HfGeO$_{4}$ (P-4m2, No. 115), under 3 GPa
functional: SevenNet-l3i5 (machine-learned potential)
volume: 11 Å³ per atom
experimental value: HfGeO4 (I41/a) at ambient pressure: volume 10.34 Å³/atom (diffraction)

Sr2HfRuO6 (I4/m), +2.4% uniaxial strain along [110]
functional: revPBE
magnetic moment: 0.2 μB per atom

BiNbO4 (Cmmm)
functional: r²SCAN
calculated band gap: 1.7 eV
experimental value: BiNbO4 (phase not stated): band gap 2.6 eV

As$_{2}$Se$_{3}$, 2D sheet, strained +2.4% along both in-plane axes
functional: r²SCAN
remark: doubtful: it relaxed to a cell whose proportions differ from the given one's by over 8%
energy relative to the unstrained cell: 5.510 meV/atom
mean in-plane stress, positive in tension: 0.664 N/m

Hf$_{3}$N$_{2}$O$_{3}$ (Cmcm, No. 63), ε_[001] = +0.75%, uniaxial
functional: MACE-MPA-0 (machine-learned potential)
energy relative to the unstrained cell: 0.569 meV/atom
uniaxial stress, positive in tension: 1.697 GPa

LiFeNb$_{2}$O$_{6}$ (Pmm2, No. 25), under 8 GPa
functional: r²SCAN
density: 5.254 g/cm³
mean distance to the nearest neighbour: 1.954 Å
mean distance from the Fe site to its 4 nearest neighbours: 2.057 Å

Pd (Fm-3m)
functional: GGA-PBE
density of states within about 0.2 eV of the Fermi level: 2.243 states/eV per atom
mean Fermi velocity: 2.797 10⁵ m/s
shear modulus (Hill average): 43.78 GPa
Young's modulus (Hill average): 121.0 GPa
elastic constant C11: 203.0 GPa
elastic constant C12: 153.7 GPa
experimental value: shear modulus 43.5 GPa (fcc), Young's modulus 117 GPa (99.5% purity), C11 227.1 GPa (fcc, 298 K), C12 177.1 GPa (single crystal, 293 K, ultrasonic)

BiVTe$_{4}$ (P-6m2, No. 187), in the BiTaTe$_{4}$ lattice
functional: r²SCAN
magnetic moment: 0.2 μB per atom

Ru2CoNi2Si10 (R3m), at 4 GPa
functional: GGA-PBEsol
density of states within about 0.4 eV of the Fermi level: 0.329 states/eV per atom

ordered Cd$_{0.75}$Hg$_{0.25}$S (P3m1, No. 156), ε_[11-20] = +1%, uniaxial
functional: Stillinger-Weber (force field)
energy relative to the unstrained cell: 0.746 meV/atom
uniaxial stress, positive in tension: 0.942 GPa

Pt$_{3}$Au$_{2}$CuSn$_{6}$ (P-3m1, No. 164)
functional: rSCAN
density of states within about 0.4 eV of the Fermi level: 0.384 states/eV per atom

Ge$_{2}$Sb$_{2}$Se$_{5}$ (Cm, No. 8)
functional: r²SCAN
mean distance from the Se site to its first shell of neighbours: 2.886 Å